MoTlOCl$_{4}$, N$_\text{O}$ defect in a sheet, 1 of 4 replaced
functional: DFT (r2SCAN)
ionization potential: 6.61 eV

Sc$_{4}$Ru$_{3}$Co (space group #139), neutral C$_\text{i}$ defect, 32-atom supercell, referenced to the pure elements
functional: DFT-PBEsol
remark: doubtful
formation energy: 0.04 eV

TaRuO$_{4}$ (space group #109)
functional: PBEsol+DMFT
largest lasting moment of a d shell in the paramagnet: 0.806 μB
largest instantaneous moment of a d shell: 1.440 μB

Nb2WReSe8 (space group Pmm2), neutral Re-on-Se antisite (site 4 of 4), 24-atom cell, from the pure elements
functional: rVV10
formation energy: 4.06 eV

(110) In$_{2}$MnZr$_{2}$Se$_{6}$ surface (space group #12), 10.9-Å-thick slab
functional: DFT-PBEsol
electron affinity: 4.50 eV

(100) CaAuZn$_{3}$ surface (space group #107), 8.1-Å-thick slab
functional: WC
density of states within about 0.2 eV of the Fermi level: 0.469 states/eV per atom

(110) FeCo$_{2}$Pt$_{5}$Ni$_{2}$ surface (space group #10), 9.2-Å-thick slab
functional: DFT-PBEsol
magnetic moment: 1.01 μB/atom

wurtzite-stannite Ag$_{2}$HgSnSe$_{4}$, Cd$_\text{Hg}$ defect, 1 of 4 replaced
functional: hybrid DFT (HSE06)
calculated widest gap near the Fermi level: 0.516 eV
calculated gap between filled and empty levels: 0.516 eV

Np$_{4}$AsP$_{3}$ (space group #229)
functional: OFR2
density of states within about 0.4 eV of the Fermi level: 1.657 states/eV per atom
spin polarisation near the Fermi level: 84.58 %
largest spin moment on one atom: 3.766 μB

TaMoReS6, sheet
functional: DFT (LDA)
ionization potential: 5.80 eV

Fe2NiGa (space group F-43m)
functional: hybrid DFT (HSE06)
magnetic moment: 1.44 μB/atom
expt.: saturation moment per atom = 1.222 μB (inverse Heusler, Hg2CuTi type, SQUID magnetometry)

Li$_{2}$CuAgO$_{4}$ (space group #25)
functional: SevenNet-l3i5 (machine-learned potential)
highest zone-centre vibration of the computed cell: 588.1 cm⁻¹

NiAu$_{2}$ (space group #139)
functional: DFT-PBEsol
volume: 14.8 Å³/atom

(110) CaYAuGe surface (space group #216), 5.0-Å-thick slab
functional: DFT (LDA)
electron affinity: 2.57 eV

AgAu$_{3}$Cu$_{2}$Sn$_{2}$ (space group #6), neutral Va$_\text{Cu}$ defect (next to 1 Ag, 3 Au, 2 Cu and 4 Sn), 32 atoms per supercell
functional: DFT-PBEsol
mean outward shift of the defect site's first shell of neighbours: -0.063 Å
largest shift of a host atom: 0.757 Å

scheelite-type SrMoO$_{4}$
functional: PET-OMat-S (machine-learned potential)
volume: 15.2 Å³/atom
expt.: volume = 14.64 Å³/atom (298 K, diffraction)